DFT results

Compound  Symmetry  System  observed  Method  Remark  Result
BaMoSe4  I4_1/a  -  -  r²SCAN  -  mean electron effective mass 1.03 m_e
TaPt2S3Se3  P3m1  uniaxially strained by -0.8% along [1-100]  -  HSE12s  -  density of states within about 0.2 eV of the Fermi level 0.200 states/eV per atom
alpha-Sn  Fd-3m  (110) in-plane biaxial strain of +1%, no out-of-plane cell relaxation  Sn (alpha (diamond cubic), Fd-3m): highest zone-centre phonon 196.7 cm⁻¹ (film, 300 K, Raman mapping)  GFN1-xTB (tight binding)  without LO-TO splitting  highest zone-center phonon frequency 210 cm-1
MoIr2Si2  P-3m1  -  -  r²SCAN  -  phonon-limited resistivity at 300 K 25.9 μΩ cm